Calculated properties

Within HSE06 hybrid DFT, hexagonal TcLiN2 (#194) is found to have a calculated lowest direct bandgap of 2.64 eV.
Within r2SCAN meta-GGA, BaGaRuO5 (C2/c) is found to have a calculated lowest direct bandgap of 1.23 eV.
Within r²SCANh, rhombohedral SnMgN2 (#166) is found to have a calculated lowest direct bandgap of 3.49 eV, a ρ of 6.40 g cm⁻³ and an E_hull (compound itself excluded from the hull) of 65 meV atom⁻¹. In experiments on SnMgN2 (alloy, Fm-3m), the band gap is 2.3 eV.
tetragonal Li2CsBP2 (#139) was studied in HSE06 hybrid DFT, where its calculated lowest direct bandgap equals 2.59 eV.